According to PBEsol, Sc<sub>4</sub>Te<sub>3</sub> [R-3m, No. 166] has a volume of 25.0 Å³/atom. According to MACE-MPA-0 (machine-learned potential), calcium zirconate [Cm, No. 8] (ε<sub>biax</sub> = -1.6% in the (010) plane) has a volume of 13.3 Å³/atom. In experiments on unstrained CaZrO3 (Pm-3m), the volume is 12.99 Å³/atom (diffraction). At the r²SCAN level, Ti<sub>3</sub>Cu<sub>2</sub>Al [Pmmn, No. 59] (uniaxial strain ∥ [010]: +2.4%) shows a volume of 15.0 Å³/atom. According to rigid-ion Morse (force field), cuprous oxide [Pn-3m, No. 224] (uniaxial strain ∥ [001]: -1.5%) has a volume of 13.0 Å³/atom. In experiments on unstrained Cu2O (Pn-3m), the volume is 12.96 Å³/atom (diffraction). At the PBE level, CaHgF<sub>4</sub> [Cmmm, No. 65] shows a volume of 17.1 Å³/atom. According to PBE, TaNb2AsP2 [Cm] (-1% uniaxial strain along [100]) has a volume of 16.4 Å³/atom. According to SevenNet-l3i5 (machine-learned potential), CuIn<sub>2</sub>Al<sub>3</sub>O<sub>8</sub> [Cm, No. 8] (ε<sub>biax</sub> = -0.8% in the (001) plane) has a volume of 11.3 Å³/atom. At the r²SCAN level, wurtzite indium nitride [P6<sub>3</sub>mc, No. 186] (ε<sub>biax</sub> = +1% in the (0001) plane) shows a volume of 15.8 Å³/atom. In experiments on unstrained InN (P63mc), the volume is 15.39 Å³/atom (diffraction). According to PET-OMat-S (machine-learned potential), WSiC<sub>2</sub> [P3m1, No. 156] (ε<sub>biax</sub> = +2.25% in the (0001) plane) has a volume of 12.1 Å³/atom. According to PET-OMat-S (machine-learned potential), Ta<sub>4</sub>VC<sub>5</sub> [R-3m, No. 166] (ε<sub>biax</sub> = +2% in the (0001) plane) has a volume of 11.1 Å³/atom. At the SCAN level, Zn<sub>3</sub>B<sub>2</sub>Ge<sub>3</sub>C<sub>2</sub> [P-6m2, No. 187] shows a volume of 12.8 Å³/atom. At the PET-OMat-S (machine-learned potential) level, spinel Y<sub>2</sub>CdS<sub>4</sub> [Fd-3m, No. 227] shows a volume of 25.7 Å³/atom. According to PBEsol, Na8Ti3SnO12 [C2] (at 2 GPa) has a volume of 11.0 Å³/atom. At the PET-MAD-S 1.6 (machine-learned potential) level, Be<sub>5</sub>Sc [P6/mmm, No. 191] (ε<sub>biax</sub> = -1.5% in the (0001) plane) shows a volume of 10.1 Å³/atom. At the PBEsol level, eulytine (bismuth orthosilicate) shows a volume of 14.3 Å³/atom. Experimentally, it has a volume of 14.28 Å³/atom (diffraction). At the SCAN level, TiWAl<sub>6</sub> [Cmmm, No. 65] shows a volume of 15.0 Å³/atom. At the PBEsol level, cubic hafnium oxide [Fm-3m, No. 225] (at 4 gigapascals) shows a volume of 10.5 Å³/atom. Experimentally, HfO2 (Fm-3m) at ambient pressure has a volume of 11.15 Å³/atom (diffraction). At the rev-vdW-DF2 level, ZrMoS<sub>4</sub> [P3m1, No. 156] shows a volume of 20.1 Å³/atom. According to r²SCAN+rVV10, MgLu<sub>2</sub>Ga [Fm-3m, No. 225] has a volume of 22.3 Å³/atom. According to SevenNet-0 (machine-learned potential), Pt<sub>3</sub>Ge<sub>2</sub> [Cmcm, No. 63] (uniaxial strain ∥ [010]: -1.2%) has a volume of 16.6 Å³/atom. Experiment gives unstrained Pt3Ge2 (Pnma) a volume of 15.83 Å³/atom (diffraction). At the PBE level, Y<sub>2</sub>ScAlO<sub>6</sub> [P-6m2, No. 187] shows a volume of 12.9 Å³/atom. According to PET-MAD-S 1.6 (machine-learned potential), InGa<sub>3</sub>P<sub>2</sub>Sb<sub>2</sub> [R3m, No. 160] has a volume of 25.9 Å³/atom. At the PBE level, La2HfN2O2 [P-6m2] shows a volume of 16.3 Å³/atom. At the GFN1-xTB (tight binding) level, Si<sub>4</sub>Ge<sub>3</sub>C [P-43m, No. 215] (uniaxial strain ∥ [111]: -0.5%) shows a volume of 19.4 Å³/atom. At the PBEsol level, silica [I4<sub>1</sub>/amd, No. 141] (uniaxial strain ∥ [100]: -2.4%) shows a volume of 8.5 Å³/atom. When unstrained SiO2 (P3121) is measured, the volume is 12.58 Å³/atom (diffraction). At the PBE level, Ag<sub>2</sub>ClI [R-3m, No. 166] shows a volume of 25.6 Å³/atom. At the PBEsol level, scandium niobate [P-4m2, No. 115] shows a volume of 10.4 Å³/atom. According to PBE, gamma-Nb<sub>4</sub>N<sub>3</sub> has a volume of 12.0 Å³/atom. According to PET-OMat-S (machine-learned potential), HfTa4NbC6 [P3m1] (-1.2% uniaxial strain along [11-20]) has a volume of 11.4 Å³/atom. According to PBE, Al<sub>2</sub>ZnO<sub>4</sub> spinel [Fd-3m, No. 227] has a volume of 9.8 Å³/atom. Experimentally, Al2ZnO4 (Fd-3m) has a volume of 9.44 Å³/atom (diffraction). At the PBEsol level, In4Sb3I3 [P2/m] (-1.5% biaxial strain in the (001) plane) shows a volume of 32.4 Å³/atom. At the PET-OMat-S (machine-learned potential) level, GeSc<sub>2</sub>Se<sub>2</sub>Te<sub>2</sub> [I-4m2, No. 119] (ε<sub>biax</sub> = +2% in the (001) plane) shows a volume of 27.4 Å³/atom.